| Compound | Space group | System | Theory | Remark | Result | experimental value |
|---|---|---|---|---|---|---|
| CsY<sub>2</sub>TlSe<sub>4</sub> | P-6m2, no. 187 | uniaxial strain ∥ [0001]: +1% | GGA-PBEsol | without LO-TO splitting | maximum zone-center phonon frequency (no LO-TO splitting) 225 cm-1 | - |
| Na2HgS2 | I4/mmm | - | DD-RSH-CAM | - | theoretical minimum direct energy gap 3.881 eV | - |
| TaTi<sub>2</sub>MoCo<sub>2</sub> | Fmm2, no. 42 | - | GAM | - | heat of formation -0.03 eV atom⁻¹ | - |
| corundum-type indium sulphide | - | +1.5% shear, axes [0001] and [1-100] | LDA | without LO-TO splitting | maximum zone-center phonon frequency (no LO-TO splitting) 349 cm-1 | unstrained In2S3 (beta, I41/amd): highest zone-centre phonon 368 cm⁻¹ (300 K, Raman) |
| Ba<sub>2</sub>NF | R-3m, no. 166 | - | GGA-PBEsol | without LO-TO splitting | maximum zone-center phonon frequency (no LO-TO splitting) 387 cm-1 | - |
| Ca<sub>2</sub>Ge<sub>3</sub>O<sub>8</sub> | C2/m, no. 12 | - | r²SCAN | - | theoretical bandgap energy 3.89 eV | - |
| LiScNiSi | F-43m, no. 216 | - | GGA-PBEsol | - | lowest zone-center optical phonon frequency (negative if imaginary) 216.5 cm-1; birefringence (n<sub>e</sub> − n<sub>o</sub>) 0.000 | - |
| AuO2F6 | P-1 | at 4 GPa | r2SCAN+D3(BJ) | - | magnetic moment per atom 0.11 μB/atom | - |
| CaTlSeBr | R3m, no. 160 | - | HSE06+BSE | - | 589 nm refractive index with excitonic contributions included 2.601 | - |
| InGaAlN<sub>3</sub> | Cmc2<sub>1</sub>, no. 36 | - | PET-MAD-S 1.6 (machine-learned potential) | - | incompressibility 177 GPa | - |
| gamma′-tetranickel nitride | - | (001) biaxial strain, ε = -2.4% | LDA | - | DOS within ~0.2 eV of E<sub>F</sub> 1.571 states/eV per atom; spin polarization around the Fermi energy -26.53 %; largest on-site spin moment 0.509 μ_B; elastic strain energy 18.85 meV per atom; mean in-plane stress σ<sub>∥</sub> (positive = tensile) -13.46 GPa | - |
| PtSbTe | Pmn2<sub>1</sub>, no. 31 | - | r²SCAN | - | bulk resistivity at room temperature 31.2 μΩ-cm | - |